Calculated properties

Compound & Space group & System & Theory & Remark & Result & measured \\
\hline
cubic PdFe₃N & Pm-3m, #221 & +1.2% (001) biaxial strain & MACE-MPA-0 (machine-learned potential) & - & E(ε) − E(0) 2.408 meV atom⁻¹; mean in-plane stress σ∥ (positive = tensile) 2.791 GPa & - \\
Sn₃BaO₄ & - & two-dimensional structure, in the PbSn₃O₄ lattice & HSE06@PBE & - & theoretical band-gap energy 2.49 eV & - \\
trigonal GeBi₂Sb₂Se₇ & P3m1, #156 & +1% (0001) biaxial strain & HSE06@PBE & doubtful: the step to a band edge, which was taken from another method's bands, may not hold here & theoretical min. direct gap 0.281 eV & - \\
Sr2Ag5Cd5 & P-6m2 & - & SevenNet-l3i5 (machine-learned potential) & - & elastic constant C44 13.22 GPa & - \\
CaCo2CO & Fmmm & at 4 GPa & PBE & - & mean atomic volume 13.7 Å³/atom & - \\
monoclinic Zn₄Se₃Te & Cm, #8 & - & PBE & - & theoretical band-gap energy 1.04 eV & - \\
CrMoC2 & R-3m & - & SevenNet-0 (machine-learned potential) & - & compression modulus 251 GPa & - \\
tetragonal Al₂YLuO₆ & P4/mmm, #123 & - & MACE-MPA-0 (machine-learned potential) & - & formation energy from the elements -3.32 eV atom⁻¹ & - \\
tetragonal Ru₂CaSrO₆ & I-42m, #121 & +3% uniaxial strain parallel to [100] & PBE & - & cell length c 7.951 Å; density ρ 5.791 g/cm^3; average nearest-neighbor distance 2.099 Å; minimum distance from Sr to its nearest neighbors 2.571 Å; longest Sr bond length in the first coordination shell 2.830 Å; average transverse strain -0.931 % & - \\
orthorhombic InSbS₄ & Cmmm, #65 & - & PBEsol & doubtful & DOS within ~0.2 eV of EF 0.222 states/eV per atom & - \\
MgSn3O4 & Cm & -1.2% uniaxial strain along [001] & PBE+D3(BJ) & - & mean atomic volume 15.8 Å³/atom & - \\
CsCuO2 & Cmcm & -1.5% biaxial strain in the (001) plane & PET-MAD-S 1.6 (machine-learned potential) & - & mean atomic volume 21.2 Å³/atom & unstrained CsCuO2 (Cmcm): volume = 21.59 Å³/atom (diffraction) \\
NbNBr & Pmn21 & +1.5% uniaxial strain along [100] & rev-vdW-DF2 & - & theoretical band-gap energy 0.00 eV & - \\
hexagonal tantalum carbide & P6₃/mmc, #194 & 10 GPa & r²SCAN & - & mean atomic volume 10.8 Å³/atom & TaC (Fm-3m) at ambient pressure: volume = 11.04 Å³/atom (diffraction) \\
FeZn13 & C2/m & +2% biaxial strain in the (001) plane, other dimensions held & PBE & - & net magnetization 0.05 μ_B/atom & - \\
2H-silver cobalt oxide & - & - & PBEsol & - & mean atomic volume 10.7 Å³/atom & - \\